DFT results

crystal  symmetry  case  method  remark  result  lab value
triclinic Cu2ZnSnTeSe3  P1  -  HSE06+D3  -  magnetic moment per atom 0.00 μ_B/atom  -
SrBe8Cd7Sn16P32  P-4  -  r²SCANh  -  calculated energy band gap 1.66 eV  -
triclinic Lu4Hf3O12 (lutetium hafnium oxide)  P-1  -  r2SCAN  -  calculated energy band gap 5.04 eV  -
monoclinic Na5V2N5 (sodium vanadium nitride)  C2/m  (100) face  r2SCAN  -  surface energy γ 0.65 J/m²  -
Ti3CuO  Cmcm  (010) surface  PBEsol  -  E_vac − EF 3.88 eV  -
orthorhombic La2Ni3 intermetallic  Cmce  -  r2SCAN  -  cell volume per atom 18.9 A^3/atom  volume 19.68 Å³/atom (diffraction)
orthorhombic MnRh6Zn5 intermetallic  Cmmm  -  r2SCAN  -  magnetic moment per atom 0.00 μ_B/atom  -
rhombohedral Ba2NdSbO6  R-3  -  r²SCAN (on a learned potential's structures, which DFT didn't relax again where its forces were small, with any size correction from that potential's own relaxations)  here with no correction for the supercell's size  migration energy Em of Cu_i along the easiest route 1.356 eV  -
hexagonal Nb2Ni3Ga intermetallic  P63/mmc  (0001) face  RPBE  -  RPBE adsorption energy of H -0.49 eV  -
tetragonal Ge7TaTe16  I-4  -  r²SCAN+rVV10  -  maximum local magnetic moment 0.35 μ_B; saturation magnetization 0.00 T; ferromagnetic stabilization energy relative to the lowest competing magnetic order -14 meV per magnetic atom  -
tetragonal ordered Mg0.2Zn0.8Se  I-4  -  the study of doping limits (r²SCAN+rVV10, against HSE06's band edges)  -  p-type doping limit above the VBM -0.29 eV; n-type pinning energy below the CBM 0.02 eV  -
trigonal ZnGeTeO6  P312  -  HSE06  -  E_f -1.31 eV per atom  -
monoclinic calcium metaniobate  C2/m  -  r2SCAN  -  mass per unit volume 4.31 g/cm3; signed distance to the hull of all other phases (positive above) 16 meV per atom; E_coh per atom 6.67 eV per atom  CaNb2O6 (Pbcn): density 4.76 g/cm³ (from XRD lattice parameters)
orthorhombic Y3VO6 (yttrium vanadium oxide)  Cmc21  -  r²SCAN+U  the magnetic order is undecided  magnetic moment per atom 0.20 μ_B/atom  -
rhombohedral ZrNb3C4 (zirconium niobium carbide)  R-3m  (01-18) face  r2SCAN  -  ΔE_H* (r2SCAN) -0.07 eV; ΔE_N* (r2SCAN) -0.13 eV; difference in adsorption energies (H minus N) at the r²SCAN level 0.06 eV  -
β-antimony tribromide  -  -  GLLB-SC  -  calculated ΔEg (smallest vertical gap minus band gap, GLLB-SC) 0.10 eV  -
orthorhombic yttrium tungstate  Pbcn  S_i defect  the study of a defect (r²SCAN, against HSE06's band edges)  -  defect formation energy at mid-gap under the most favorable growth conditions 1.79 eV; midgap interstitial formation energy E_form relative to the elemental phase 1.79 eV  -
β-strontium imide  -  -  r²SCAN+rVV10  -  mass per unit volume 4.16 g/cm3; signed distance to the hull of all other phases (positive above) -129 meV per atom; E_coh per atom 3.90 eV per atom  -
rhombohedral Mg3MoO6 (magnesium molybdenum oxide)  R3  -  r2SCAN  -  hole polaron level above the VBM 2.09 eV; self-trapping energy for holes 0.90 eV  -
CuPdS2  C2/m  (101) surface  r2SCAN  -  surface energy γ 0.31 J/m²  -
orthorhombic K2CuVSe4 (potassium copper vanadium selenide)  Fddd  temperature: 300, doping: 20  scattering in proportion to the density of states in r²SCAN with spin-orbit coupling  -  Seebeck coefficient at 300 K and an electron concentration of 10²⁰ cm⁻³ with a scattering rate proportional to the density of states -240 μV/K; p-type Seebeck coefficient S (10²⁰ cm⁻³, 300 K, DOS-proportional scattering) 217 μV/K  -
monoclinic YBiO4 (yttrium bismuth oxide)  P2/c  -  r2SCAN  -  cell volume per atom 13.2 A^3/atom  -
rhombohedral Sr7MgAl12O24Se2  R3m  -  r2SCAN  -  shear modulus G 34 GPa; Young's modulus 89 GPa  -
cubic Mg2Ge3O8(110)  P4332  -  r2SCAN  -  surface energy γ 1.47 J/m²  -